Calculated properties

Crystal, Symmetry, Case, Theory, Remark, Result, observed
cubic MgIn2Se4, #227, -, DFT (PBEsol), without LO-TO splitting, highest optical phonon frequency at Γ 256 cm-1, -
GeS2-II, -, -, r2SCAN meta-GGA, -, theoretical VBM–CBM gap 2.97 eV, "GeS2 (amorphous, glass): optical gap = 3.2 eV (approximate)"
orthorhombic HfO2, #31, -, DFT (PBEsol), -, theoretical VBM–CBM gap 3.70 eV, "HfO2 (monoclinic, P21/c): band gap = 5.54 eV (single crystal, optical measurement quoted from earlier work)"
rhombohedral Be3ZnS2Se2, #160, -, HSE06 hybrid DFT, -, theoretical Eg^dir 3.842 eV, -
orthorhombic BiAsO4, #60, -, DFT (PBEsol), -, heat of formation -1.36 eV atom⁻¹, BiAsO4 (phase not stated): formation enthalpy = -1.3736 eV/atom (298.15 K)
orthorhombic TiVGe4, #22, -, PET-OMAD-S (machine-learned potential), -, mean atomic volume 14.9 A^3/atom, -
rhombohedral FrRuF6, #148, -, HSE12, -, highest spin magnetic moment among all atomic sites 1.931 μ_B, -
tetragonal ZrPtNiZn, #119, -, WC, -, average DOS within approximately ±0.2 eV of the Fermi level 0.640 states/eV per atom; mean Fermi speed 4.530 10⁵ m/s, -
tetragonal Sr2ScSbO6, #87, -0.8% isotropic strain within the (110) plane, HSE06 hybrid DFT, -, theoretical VBM–CBM gap 5.74 eV, -
Cu2ZnSnS4, P-42m, -, HSEsol, -, theoretical VBM–CBM gap 1.15 eV, -
delafossite PdCoO2, #166, -, HSE06 hybrid DFT, without LO-TO splitting, highest optical phonon frequency at Γ 754 cm-1, "highest zone-centre phonon = 730 cm⁻¹ (delafossite, single crystal)"
orthorhombic La2Zn3Ge, #25, -, DFT (PBEsol), -, bulk modulus K 68 GPa, -